Calculations on FeEuGe<sub>3</sub> (space group I4mm) with PBEsol+U yield a magnetic moment per atom of 1.38 μ_B/atom.
With r²SCAN, we obtain for AlGaSSe<sub>2</sub> (space group Cc) (-3% biaxial strain in the (001) plane) (remark: without LO-TO splitting) an ω<sub>max</sub>(Γ) of 494 cm^-1.
With PBEsol, we obtain for Pt3Au6ZnHg2 (space group Cmm2) (+1% biaxial strain in the (100) plane) a density of states N(E) averaged over approximately E<sub>F</sub> ± 0.4 eV of 0.324 states/eV per atom, an E<sub>strained</sub> − E<sub>unstrained</sub> of 1.162 meV/atom and a half-trace of the in-plane stress tensor (compression negative) of 1.054 GPa.
Calculations on 6H-SiC (space group P63mc) (at 5 GPa) with PBEsol yield a cell volume per atom of 10.1 Å³/atom. Experiment gives SiC (6-layer polytype, P63mc) at ambient pressure a volume of 10.36 Å³/atom (diffraction).
Calculations on dimagnesium silicide (space group P6<sub>3</sub>/mmc) with LDA yield a calculated band gap of 0.00 eV. Experiment gives Mg2Si (cubic, Fm-3m) a band gap of 0.77 eV.
Calculations on zircon-type lutetium orthoarsenate with PET-OMAD-S (machine-learned potential) yield a G<sub>H</sub> of 55.29 GPa, a modulus of elasticity (Hill average) of 143.5 GPa, a C<sub>11</sub> of 187.6 GPa, a C<sub>12</sub> of 54.43 GPa, a C<sub>13</sub> of 76.46 GPa and a C<sub>33</sub> of 312.5 GPa.
Calculations on Al<sub>2</sub>Co<sub>2</sub>Ta (space group Fmmm) with rVV10+SOC yield a density of states N(E) averaged over approximately E<sub>F</sub> ± 0.4 eV of 0.823 states/eV per atom, a highest spin moment of any atom of 1.362 μB and a maximum absolute local orbital moment of 0.047 μB.
Calculations on Sn<sub>8</sub>AgCu (space group C222) with r²SCAN yield a B<sub>0</sub> of 56 GPa.
With PBEsol, we obtain for Zn<sub>3</sub>Ag<sub>2</sub> (space group R-3m) (remark: without LO-TO splitting) an ω<sub>max</sub>(Γ) of 175 cm^-1.
Calculations on HfTaN (space group P3m1) with MS2 yield a density of states N(E) averaged over approximately E<sub>F</sub> ± 0.2 eV of 0.220 states/eV per atom and an average v<sub>F</sub> of 4.837 10⁵ m/s.
Calculations on Ga<sub>2</sub>Ru (space group Fddd) (+1.5% biaxial strain in the (001) plane) with r²SCAN yield a calculated band gap of 0.37 eV. As measured, unstrained Ga2Ru (Fddd) has an optical gap of 0.85 eV (298 K).
Calculations on SnPb4SeTe4 (space group C2/m) (-1% uniaxial strain along [001]) with SG4 yield a cell volume per atom of 31.5 Å³/atom.
With PBEsol, we obtain for BaSrCd2Zn2 (space group P-3m1) (remark: doubtful) a density of states N(E) averaged over approximately E<sub>F</sub> ± 0.2 eV of 0.829 states/eV per atom.
With PBEsol, we obtain for ZnLi<sub>2</sub>GeTe<sub>4</sub> (space group I-42m) (remark: without LO-TO splitting) an ω<sub>max</sub>(Γ) of 351 cm^-1.
Calculations on IrPbNaH<sub>6</sub> (space group P3m1) with rSCAN (remark: doubtful: it includes the strain energy of another functional's geometry) yield a formation energy from the elements of -0.18 eV atom⁻¹.
Calculations on Zn<sub>7</sub>Se<sub>5</sub>Te<sub>2</sub> (space group R3m) with PBEsol yield a formation energy from the elements of -0.57 eV atom⁻¹.